First-principles data

formula  space group  case  method  remark  calculated band gap [eV]  experiment
YRhAu2  P4/mmm  -  LAK  -  0.00  -
trigonal Sn<sub>3</sub>S<sub>2</sub>Te<sub>4</sub>  P3m1, #156  at the lattice parameters of Zr<sub>3</sub>S<sub>2</sub>Te<sub>4</sub>  HSE12  -  0.00  -
cubic Cu<sub>6</sub>SnWSe<sub>8</sub>  F-43m, #216  -  PBEsol  doubtful: the gap is so narrow that the bands may be crossed or inverted  0.02  -
monoclinic YInGe<sub>2</sub>O<sub>7</sub>  C2, #5  (001)-plane biaxial strain: +2%, cell clamped out of plane  HSE06  -  4.45  -
orthorhombic Cu<sub>3</sub>Zn<sub>2</sub>Al  Cmmm, #65  -  HSE03  -  0.00  -
orthorhombic PbMgSnS<sub>3</sub>  Imm2, #44  -  AM05  -  0.41  -
GeSi5C6  P3m1  -  GW (G0W0@r²SCAN)  -  2.67  -
GaAl2N3  Immm  -1.6% uniaxial strain along [010]  LDA  -  2.60  GaAl2N3 (alloy, P63mc): band gap = 4.87 eV (film, optical transmittance and reflectance)
rhombohedral RbAg<sub>2</sub>RhF<sub>6</sub>  R-3, #148  (11-20) biaxial strain, ε = +1.6%  PBEsol  -  1.38  -
hexagonal LiSrAs  P-6m2, #187  -  PBEsol  -  0.60  -
tetragonal Pd<sub>5</sub>CdAs  P4/mmm, #123  at the lattice parameters of Pd<sub>5</sub>InAs  HSE06  -  0.00  -
cubic BN  F-43m, #216  (111) biaxial strain, ε = +1%  mTASK  -  5.54  unstrained BN (zinc blende, F-43m): band gap = 6.2 eV (soft x-ray emission spectroscopy)